r²SCAN gives HgZnGa4S8 in C2, #5 (at 6 GPa) a calculated E_gap of 2.35 eV.
GGA-PBE gives HfCr3N4 in Pm-3m, #221 (remark: not the ground state) a cell volume per atom of 9.9 Å^3/atom.
GGA-PBE gives BiSbO2Te2 in Cmmm, #65 (at 3 GPa) a cell volume per atom of 23.5 Å^3/atom.
DFT-LDA gives WMo3S6Se2 in Cm, #8 (at 1.5 GPa) a cell volume per atom of 17.2 Å^3/atom.
r²SCAN predicts that MoReS3Se in P3m1 (+3.6% biaxial strain in the (0001) plane) has a largest atomic spin magnetic moment of 0.712 Bohr magnetons.
GGA-PBE predicts that spinel CdCr2Se4 (-1% uniaxial strain along [111]) has a cell volume per atom of 22.8 Å^3/atom. Experimentally, unstrained CdCr2Se4 (Fd-3m) has a volume of 22.12 Å³/atom (diffraction).
r²SCAN+rVV10 gives InS in C2/m, #12 (+1% biaxial strain in the (001) plane, other dimensions held) a wavenumber of the lowest-lying optical phonon at the Brillouin zone centre (negative if imaginary) of 64.49 cm^-1.
WC gives CuZnS2 in P3m1, #156 (+3% biaxial strain in the (0001) plane) a D(E) averaged from about 0.2 eV below to about 0.2 eV above EF of 0.508 states/eV per atom and an average vF of 3.680 10⁵ m/s.
GGA-PBEsol gives Pt3Al4 in C2/m, #12 (on the lattice of Ni3Al4) an average distance from each atom to its closest neighbor of 2.407 Å and an average distance from the Pt site to the atoms in its nearest-neighbour shell of 2.599 Å.
PET-OMAD-S (machine-learned potential) gives PtPd2Ni3Si3 in Amm2 (+0.8% biaxial strain in the (010) plane) an elastic strain energy of 1.189 meV/atom and a ⟨σ∥⟩ (tension positive) of 1.851 GPa.
GGA-PBEsol predicts that VW2Ge3Si3 in Cm, #8 (-4.5% biaxial strain in the (001) plane, other dimensions held) has a calculated E_gap of 0.00 eV.
GGA-PBEsol gives In2GaAlSe6 in R3 a cell volume per atom of 23.1 Å^3/atom.